First-principles data

HfSeTe [P3m1, trigonal], 2D slab, 1L nanosheet by optB86b-vdW -> energy of cleavage 0.38 J/m²
InNaF4 [R-3m, rhombohedral], Ca_In, 1 out of 4 by PBEsol -> ΔE_sub -1.10 eV
BeLiP [P4/nmm, tetragonal] by HSE06@PBE -> calculated minimum vertical band gap 2.291 eV
HgZnTe2 [R3m, rhombohedral], (11-20) surface, 4.5 Å thick by PBE+D3(BJ) -> IP 5.24 eV
rutile-type zirconia, (001) surface, 4.8 Å thick by PBE -> calculated minimum vertical band gap 2.496 eV; vs experiment: bulk ZrO2 (monoclinic, P21/c): smallest direct gap = 5.3 eV (electron energy loss spectroscopy)
wurtzite aluminum phosphide [P6_3mc, hexagonal], (11-20) surface, 3.9 Å thick by SevenNet-0 (machine-learned potential) -> E_surf 0.65 J/m²
Bi3SbS2Te4 [Cm, monoclinic], 2D slab, 1L nanosheet by r²SCAN+D3(BJ) (remark: doubtful) -> IP 5.44 eV
TaNbSi [P3m1] by PBE -> incompressibility 161 GPa
Ge [I41/amd] by r2SCAN -> mean atomic volume 22.8 Å³ per atom; vs experiment: Ge (Fd-3m): volume = 22.64 Å³/atom (298 K, diffraction)
CdHg3Se4 [P-43m] by PBE -> Hill shear modulus 13.94 GPa, E_VRH 37.75 GPa, energy of mixing ΔE_mix (reference states: HgSe and CdSe, both in space group F-43m) 3.287 meV per atom, polycrystalline Poisson's ratio ν (Hill average) 0.354, polycrystalline longitudinal elastic wave velocity vl 2.970 km/s, polycrystalline transverse sound velocity 1.412 km/s
MoGeSi [C2/m, monoclinic], (110) surface, 6.0 Å thick by PBEsol -> E_surf 2.19 J/m²
GaAl2In2As5 [C2, monoclinic] by MACE-MPA-0 (machine-learned potential) -> mean atomic volume 25.8 Å³ per atom